Simulation summary

wurtzite AlAs (space group P63mc), at 1 GPa by r²SCAN => atomic volume 22.6 A^3/atom [measured: AlAs (F-43m) at ambient pressure: volume 22.67 Å³/atom (diffraction)]
CsCl$_2$ (space group I4/mmm, no. 139), uniaxial strain ε = -1.5% along [100] by AM05 (remark: without LO-TO splitting) => highest-frequency Γ mode without LO–TO splitting 351 1/cm
H (space group I4/mmm, no. 139) by rVV10 => theoretical VBM–CBM gap 8.58 eV [measured: H2 (solid, P63/mmc): optical gap 11.1 eV (solid hydrogen, absorption edge, approximate)]
YAcRb$_2$Te$_3$S (space group Pm, no. 6) by PET-MAD-S 1.6 (machine-learned potential) => G$_H$ 18.18 GPa, modulus of elasticity (Hill average) 44.82 GPa, largest normal-mode wavenumber at the simulation cell's Brillouin-zone center 200.4 1/cm, mixing enthalpy with respect to P2/m Rb$_2$AcYTe$_4$ and P2/m Rb$_2$AcYS$_4$ 36.46 meV atom⁻¹, Poisson's ratio ν$_H$ in the Hill approximation 0.232, longitudinal sound velocity v$_l$ (polycrystalline) 3.242 km s⁻¹
BaSrGa4O8 (space group F-43m) by r2SCAN+D4 => atomic volume 12.9 A^3/atom
TaRh7 (space group Fm-3m) by PET-MAD-S 1.6 (machine-learned potential) => ΔH$_f$ -0.29 eV/atom
AlAuSSe (space group I2$_1$2$_1$2$_1$, no. 24) by r²SCAN => average electron effective mass 0.21 m0
ordered Zn$_{0.75}$Cd$_{0.25}$Se (space group Amm2, no. 38) by WC => theoretical minimum vertical band gap 0.985 eV [measured: Zn0.75Cd0.25Se (alloy, F-43m): band gap 2.46 eV (film, 15 K, photoluminescence)]
Ge$_7$C$_3$ (space group Imm2, no. 44) by PET-MAD-S 1.6 (machine-learned potential) => bulk modulus B$_0$ 116 GPa
Rh$_7$W (space group Fm$\bar{3}$m, no. 225) by GGA-PBEsol => D(E) averaged from about 0.2 eV below to about 0.2 eV above E$_F$ 0.908 states/eV per atom, G$_H$ 177.7 GPa, modulus of elasticity (Hill average) 446.8 GPa, C$_{11}$ 483.8 GPa, C$_{12}$ 218.8 GPa, C$_{44}$ 216.2 GPa
stannite ZnCu$_2$GeSe$_4$, +5.4% shear deformation between [001] and [100] by r²SCAN => lowest optical phonon frequency at Γ (imaginary shown as negative) 61.42 1/cm
infinite-layer NiLaO$_2$, (001) plane strained biaxially by -0.8% by PET-OMat-S (machine-learned potential) => strain energy E$_s$ 1.932 meV atom⁻¹, mean in-plane stress (negative in compression) -2.993 GPa
MoOBr$_2$I$_2$ (space group C2/m, no. 12), (001) plane strained biaxially by -0.75% by r2SCAN+rVV10 => longest center-to-vertex distance in the I coordination polyhedron 2.716 Å, strain component in the direction normal to (001) 0.328 %
Cu$_3$Sr$_2$Ge (space group R$\bar{3}$m, no. 166), lattice fixed to that of Sr$_2$Pd$_3$Ge by r²SCAN => lowest optical phonon frequency at Γ (imaginary shown as negative) -33.31 1/cm
Hg$_3$Cd$_2$S$_2$Te$_3$ (space group R3m, no. 160) by GGA-PBEsol => atomic volume 30.4 A^3/atom
BiTl$_3$Te$_4$ (space group I4/mmm, no. 139) by GGA-PBEsol => lowest optical phonon frequency at Γ (imaginary shown as negative) 20.09 1/cm